Calculated properties

| crystal | space group | case | functional | remark | result | measured |
|---|---|---|---|---|---|---|
| B2 TiRu | Pm-3m | (110) facet, d_slab = 10.8 Å | vdW-DF-cx | - | density of states within about 0.2 eV of the Fermi energy 0.686 states/eV per atom | - |
| FeB-type TiSi | Pnma | - | GGA-PBEsol | - | lattice parameter along the a axis 6.454 Å; lattice constant b 3.621 Å; c-axis lattice parameter 4.964 Å | a = 6.55, b = 3.64, c = 4.99 Å (published cell of synthetic TiSi, on the paper's own axes) |
| Sb | - | slab model of the (0001) surface, thickness ≈ 15 Å, Bi substituted for the outermost Sb | HSE | doubtful: the step to a band edge, which was taken from another method's bands, may not hold here | WF 3.95 eV | - |
| MgZnSn₂O₆ | R3 | neutral tin-on-zinc antisite defect, 40-atom supercell | HSE06@PBE | - | theoretical largest eigenvalue gap in the neighborhood of the Fermi level 2.615 eV; theoretical energy of the lowest unoccupied state relative to the highest occupied state 1.254 eV | - |